DFT results

Within r2SCAN+rVV10, KAg2SbS4 [I-42m, tetragonal] is found to have a mass per unit volume of 4.26 g/cc, an energy relative to the most stable decomposition products of 8 meV per atom and a crystal binding energy relative to isolated atoms of 3.27 eV atom⁻¹.
Within r²SCAN, the Na-Cd-In compound Na4Cd3In [P-4m2, tetragonal] is found to have a magnetic moment of 0.0 Bohr magnetons per atom.
Within Boltzmann equation in r2SCAN, with Zn's mass set to 227, Zn2SnSiSb4 [I-4, tetragonal] (temperature: 300, mass of: Zn, mass: 227.0) is found to have a wave-like tunneling fraction of the lattice thermal conductivity at 300 K from the Boltzmann transport equation in r2SCAN with the mass of one element altered of 0.65 %, a four-phonon contribution to the total scattering rate of heat-carrying phonons at 300 K with one element's mass modified (BTE, r2SCAN) of 9.8 %, a mean free path Λ_50 at which the normalized cumulative κ_lat reaches 0.5 (r²SCAN BTE, one element's mass modified, T = 300 K) of 414.5 nm, a r2SCAN phonon thermal conductivity in the a direction at 300 K from Boltzmann transport theory with one element's mass artificially altered of 6.38 W/mK, a b-axis lattice thermal conductivity at 300 K (BTE, r2SCAN) with the atomic mass of one element changed of 6.38 W/mK and a c-axis lattice thermal conductivity at 300 K from the Boltzmann transport equation in r2SCAN with the atomic mass of one element altered of 6.11 W/mK.
Within r²SCAN, Heusler Cu2ZrIn is found to have a mass per unit volume of 8.50 g/cc, an energy relative to the most stable decomposition products of -27 meV per atom, a crystal binding energy relative to isolated atoms of 4.25 eV atom⁻¹ and a total DOS at the Fermi energy of 0.32 per eV per atom.
Within HSE, gallium aluminum oxide (Ga3AlO6) [R-3, rhombohedral] is found to have a lattice contribution to the thermal conductivity at 300 K, maximum over all directions (Boltzmann transport, HSE06) of 14.15 W/mK.
Within r2SCAN+rVV10, KSbP2S6 [P21, monoclinic] is found to have a magnetic moment of 0.0 Bohr magnetons per atom.
Experimentally, CdZn3Se4 (alloy, F-43m) has a band gap of 2.46 eV (film, 15 K, photoluminescence). cadmium zinc selenide (CdZn3Se4) [Pmn21, orthorhombic] was studied in HSE, where its theoretical minimum vertical gap between the valence and conduction bands equals 2.10 eV, its mass per unit volume equals 5.28 g/cc and its energy relative to the most stable decomposition products equals 8 meV per atom.
tantalum rhenium boride (Ta2ReB2) [P4/mbm, tetragonal] was studied in the Boltzmann equation for a metal (r2SCAN, scaled by Ziman's formula, with PBEsol's spin-orbit correction), where its Ziman resistivity ρ_e-ph at T = 77 K (r²SCAN plus SOC correction, if any) equals 3.16 μΩ·cm.
nickel zinc carbide (Ni6Zn2C) [P4/mmm, tetragonal] was studied in r²SCAN, where its theoretical bandgap equals 0.0 eV.
The (311) surface of Ag5Au5Zn2 [C2/m] was studied in r²SCAN, where its surface formation energy equals 0.9 J/m^2.
Sb8Te9 [R-3m, rhombohedral] was studied in r²SCAN, where its bulk modulus B_0 equals 23 GPa.
strontium tantalum oxide (Sr4Ta2O9) [P-3c1, trigonal] was studied in r²SCAN, where its enthalpy of formation equals -3.2 eV atom⁻¹.